## monoclinic ordered In0.25Al0.75As (Pm, No. 6), at the lattice parameters of GaAl3As4
B3LYP results
theoretical direct band gap: 2.583 eV

## C36 NbCo2 (P63/mmc), at 10 GPa
PET-OMat-S (machine-learned potential) results
V/N: 12.1 A^3/atom
experiment: NbCo2 (Fd-3m) at ambient pressure: volume 12.95 Å³/atom (diffraction)

## orthorhombic W3CrO12 (Pmm2, No. 25)
DFT-r2SCAN results
formation energy: -2.08 eV atom⁻¹

## ferroelectric LiNbO3, -3% strain along [1-100], no Poisson relaxation
DFT (LDA) results
directional harmonic mean hole mass ⟨1/mh*⟩⁻¹: 1.811 m_e

## cubic NaAsF6 (Fm-3m, No. 225), at the lattice parameters of NaSbF6
PET-OMAD-S (machine-learned potential) results
B0: 10 GPa

## Pd2GeSi (P21), +2.4% biaxial strain in the (001) plane, other dimensions held
DFT-PBEsol results
average DOS within approximately ±0.2 eV of the Fermi level: 0.323 states/eV per atom
strain energy Es: 17.89 meV per atom
mean in-plane stress (negative in compression): 7.543 GPa

## tetragonal CuO (P42/mmc, No. 131), (001) in-plane biaxial strain of -0.75%
PET-OMAD-S (machine-learned potential) results
V/N: 10.6 A^3/atom
experiment: unstrained CuO (C2/c): volume 9.85 Å³/atom (diffraction)

## trigonal Pt2Ga3 (P-3m1, No. 164)
DFT-PBE results
V/N: 17.0 A^3/atom
experiment: volume 15.95 Å³/atom (diffraction)

## rock-salt NbC
DFT-PBEsol results
remark: without LO-TO splitting
highest-frequency Γ mode without LO–TO splitting: 543 1/cm
experiment: zone-centre TO phonon 17 THz (zone-centre optical mode, TO and LO not distinguished)

## orthorhombic Ag3Zn3Sn2 (Pmm2, No. 25), shear strain of +3.38% between the [010] and [001] directions
DFT-PBE results
remark: doubtful
longest Ag bond length in the first coordination shell: 3.361 Å

## trigonal ordered Sc0.5Al0.5N (P-3m1, No. 164)
TPSS results
remark: doubtful: it includes the strain energy of another functional's geometry
formation energy: -1.60 eV atom⁻¹

## trigonal ordered In0.25Ga0.75Se0.5S0.5 (P3m1, No. 156), (0001) in-plane biaxial strain of +1%
PET-OMat-S+D3(BJ) (machine-learned potential) results
strain energy Es: 1.623 meV per atom
mean in-plane stress (negative in compression): 1.061 GPa